W-Mn-Co compound WMnCo2 [No. 11] by r2SCAN → density 11.85 g/cm³, energy above competing phases 252 meV/atom, cohesive energy 5.02 eV/atom, states at Fermi level 0.60 per eV per atom
pyrite-type NiS2 by r2SCAN → calculated band gap 0.55 eV; vs measured: band gap = 0.3 eV (cubic pyrite, 300 K, optical studies)
manganese gold fluoride MnAuF3 [No. 99] by r2SCAN+U → density 6.75 g/cm³, energy above competing phases 47 meV/atom, states at Fermi level 0.12 per eV per atom
Mg-Ni-Al compound MgNiAl5 [No. 10] by r2SCAN → energy of formation -0.22 eV/atom
strontium ruthenium telluride SrRu2Te5 [No. 14] by r2SCAN → density 7.10 g/cm³, energy above competing phases 66 meV/atom, cohesive energy 3.96 eV/atom
titanium manganese nickel silicide Ti4Mn5NiSi2 [No. 38] by r2SCAN → shear modulus 109 GPa, Young's modulus 248 GPa
Cl1 P1 Si3 [No. 31] by r2SCAN+rVV10 → volume 22.0 Å³/atom
Ge3 S5 [No. 20] by r2SCAN+rVV10 → energy of formation -0.36 eV/atom
iron oxide FeO [No. 119] by r2SCAN+U (remark: not an altermagnet) → spin polarisation of a current along its best direction 0.00 %, largest altermagnetic splitting 0.00 eV, mean altermagnetic splitting 0.000 eV
potassium phosphide K7P3 [No. 166] by r2SCAN+rVV10 → net moment 0.00 μB/atom
potassium thallium gallium oxide K2TlGaO4 [No. 82], (101) slab by r2SCAN → surface energy 0.79 J/m2
copper gallium vanadium nitride CuGa2VN4 [No. 17] by r2SCAN → volume 11.1 Å³/atom
Cu2FeGaRh2O7 [R3m] by r2SCAN+U → bulk modulus 190 GPa
yttrium cobalt carbide YCoC2 [No. 38] by r2SCAN → density 5.98 g/cm³, energy above competing phases -58 meV/atom, cohesive energy 6.39 eV/atom, states at Fermi level 0.35 per eV per atom
barium calcium palladium oxide BaCaPd2O5 [No. 39] by r2SCAN → net moment 0.00 μB/atom
sodium rhodium tin oxide Na2RhSnO6 [No. 14] by r2SCAN → energy of formation -1.28 eV/atom
La1 S5 Si1 Y1 [No. 14] by r2SCAN+rVV10 → energy of formation -1.83 eV/atom
cesium iron iodide Cs3FeI5 [No. 140] by r2SCAN+U+rVV10 (remark: the magnetic order is undecided) → largest atomic moment 3.58 μB, magnetisation 0.11 T, lead of parallel spins over the best other order 0.0 meV per magnetic atom
Sc2TiAl [Cmcm] by r2SCAN → volume 20.2 Å³/atom
calcium aluminum arsenide Ca3AlAs3 [No. 62] by HSE06 → calculated least direct gap 1.35 eV
cadmium tin antimonide CdSnSb2 [No. 156] by r2SCAN+rVV10 → volume 34.6 Å³/atom
Ag1 As1 In1 O5 [No. 14] by r2SCAN+rVV10 → density 6.04 g/cm³, energy above competing phases 64 meV/atom, cohesive energy 4.13 eV/atom
manganese beryllium antimonide MnBe2Sb [No. 129] by r2SCAN+rVV10 → density 5.58 g/cm³, energy above competing phases 154 meV/atom, cohesive energy 3.54 eV/atom, states at Fermi level 0.24 per eV per atom
Cu3MgSi4O12 [P2/m] by r2SCAN+U (remark: the magnetic order is undecided) → largest atomic moment 0.74 μB, magnetisation 0.00 T, lead of parallel spins over the best other order -1 meV per magnetic atom
As1 Se2 [No. 4] by HSE06 → calculated least direct gap 1.33 eV
potassium molybdenum chromium hydride K3MoCr2H12 [No. 12] by r2SCAN → energy of formation -0.09 eV/atom
NiCoTe3 [C2/m] by r2SCAN+rVV10 → energy of formation -0.20 eV/atom
strontium platinum iodide Sr2PtI2 [No. 164], light: sun, lifetime: 1, gap: HSE06, bands: semilocal by HSE06, with r2SCAN's spin-orbit correction → calculated band gap in the cell 1.80 eV
CaFe2As2 [I4/mmm], double counting: fixed, bands: r2scan, kelvin: 600 by r2SCAN+DMFT at 600 K with a fixed double counting → magnetic ions' share of the states at the poorer edge of the gap by DMFT, taken as 0 if there is no gap or a wide band sets it 0.00 %
cadmium beryllium oxide Cd2BeO3 [No. 29] by r2SCAN → energy of formation -1.78 eV/atom
ordered MgTe0.8S0.2 [No. 11] by r2SCAN+rVV10 → density 4.53 g/cm³, energy above competing phases 75 meV/atom, cohesive energy 3.29 eV/atom
Sc-Co-Ru compound Sc2Co3Ru [No. 166] by r2SCAN → density 7.02 g/cm³, energy above competing phases 3 meV/atom, cohesive energy 5.08 eV/atom, states at Fermi level 0.70 per eV per atom